First-principles data

## GeICl (space group P3m1)
r2SCAN+rVV10 results
formation energy per atom: -0.58 eV atom⁻¹

## monoclinic thallium carbonate (Tl₂CO₃) (space group C2/m, no. 12)
HSE06 results
remark: without LO-TO splitting
highest optical phonon frequency at Γ: 1482 cm⁻¹

## paraelectric antimony sulfoiodide (space group Pnma, no. 62)
r2SCAN, of the electrons alone results
Δn: 0.953
refractive index n: 3.009
measured: SbSI (phase not stated): refractive index 3.2 (single crystal, middle principal value, typical value)

## TlCl (space group Cmmm)
r²SCAN results
high-frequency dielectric constant ε∞ (r2SCAN): 4.58
measured: TlCl (Pm-3m): electronic permittivity 4.76 (293 K)

## hexagonal LiBaSb (space group P6̄m2, no. 187)
r2SCAN+rVV10 results
atomic volume: 31.7 Å^3/atom
measured: LiBaSb (P63/mmc): volume 31.22 Å³/atom (293 K, diffraction)

## B1 scandium arsenide
PBEsol results
total magnetic moment per atom: 0.00 μB per atom

## tetragonal KF₂ (space group I4/mmm, no. 139)
r2SCAN+rVV10 results
total magnetic moment per atom: 0.00 μB per atom

## monoclinic HgCdO₂ (space group C2/m, no. 12)
r2SCAN+D4 results
minimum VB1–VB2 splitting over states near the VBM: 0.25 eV
lowest hole effective mass in any crystal direction: 0.79 m₀
maximum eigenvalue of the hole effective-mass tensor: 10.17 m₀
VB1–VB2 splitting at the VBM: 1.78 eV

## tetragonal CaBeSiO₄ (space group I4̄, no. 82)
r²SCAN results
total magnetic moment per atom: 0.00 μB per atom

## monoclinic Rb₂TlLu₃O₆ (space group C2/m, no. 12)
r²SCAN results
calculated Eg (direct): 3.18 eV

## MgGaGeN3 (space group Cc)
HSE06 results
calculated Eg (direct): 3.81 eV
volumetric mass density: 4.98 g/cm³

## LiPtSb (space group Pnma)
r²SCAN results
⟨σ_abs⟩/V over the 700–1350 nm band for a small sphere in H₂O: 5.3 μm² per μm³
⟨σ_abs⟩/V over the 400–700 nm band for a small sphere in H₂O: 24.9 μm² per μm³